Calculated properties

With RPBE, Reuss's bound, as under hydrostatic pressure, we obtain for tetragonal rutile SnO2 a bulk modulus of 152 GPa. In the lab, it shows a bulk modulus of 218 GPa (cassiterite, isothermal).

Calculations on zircon-type TmPO4 with PBE, Reuss's bound, as under hydrostatic pressure yield a bulk modulus of 137 GPa. In the lab, it shows a bulk modulus of 135 GPa (zircon, high-pressure powder XRD).

Calculations on FeAl (Pm-3m) with r2SCAN+rVV10, Reuss's bound, as under hydrostatic pressure yield a bulk modulus of 105 GPa. When FeAl (Pm-3m) is measured, the bulk modulus is 138 GPa (298 K, isothermal).

With vdW-DF-cx, Reuss's bound, as under hydrostatic pressure, we obtain for brucite Mg(OH)2 (P-3m1) a bulk modulus of 46 GPa. In experiments on Mg(OH)2 (P-3m1), the bulk modulus is 40 GPa (brucite, 298 K).

Calculations on Mo2BC (Cmcm) with BEEF-vdW yield a bulk modulus of 313 GPa.

With vdW-DF2, we obtain for sillenite Bi12TiO20 a bulk modulus of 48 GPa.

Calculations on rhodochrosite (MnCO3) (R-3c) with vdW-DF2 yield a bulk modulus of 94 GPa. Measurements on it find a bulk modulus of 107 GPa (calcite structure, powder, 300 K, high-pressure energy-dispersive XRD).

Calculations on Ti2GeC MAX phase (P63/mmc) with RPBE yield a bulk modulus of 146 GPa. In the lab, it shows a bulk modulus of 211 GPa (MAX phase).

Calculations on Pt (Fm-3m) with PBE+D3 yield a bulk modulus of 277 GPa. Experiment gives Pt (Fm-3m) a bulk modulus of 277 GPa (isothermal).

Calculations on tetragonal Mo2N with PBE yield a bulk modulus of 292 GPa. Measurements on Mo2N (phase not stated) find a bulk modulus of 301 GPa.

With r2SCAN+rVV10, Reuss's bound at 300 K, we obtain for InAs a bulk modulus of 59 GPa. When InAs (F-43m) is measured, the bulk modulus is 57.2 GPa.

Calculations on TiNi austenite with vdW-DF-cx yield a bulk modulus of 175 GPa. Experiment gives TiNi (Pm-3m) a bulk modulus of 140 GPa (B2).

Calculations on half-Heusler GdPdBi with vdW-DF3-opt2 yield a bulk modulus of 81 GPa.

With HSE06+D3, we obtain for NaMgF3 (Pnma) a bulk modulus of 80 GPa. When NaMgF3 (Pnma) is measured, the bulk modulus is 75.7 GPa (orthorhombic perovskite, 298 K, adiabatic, isotropic average).

Calculations on strontianite (SrCO3) (Pnma) with r2SCAN, Reuss's bound at 300 K yield a bulk modulus of 57 GPa. When it is measured, the bulk modulus is 59 GPa (strontianite (aragonite type), single crystal, 298 K, adiabatic, from single-crystal stiffnesses, Brillouin spectroscopy).

Calculations on MnSiO3 (P21/c) with LDA, Reuss's bound, as under hydrostatic pressure yield a bulk modulus of 75 GPa. Experiment gives MnSiO3 (P21/c) a bulk modulus of 102 GPa (clinopyroxene P21/c).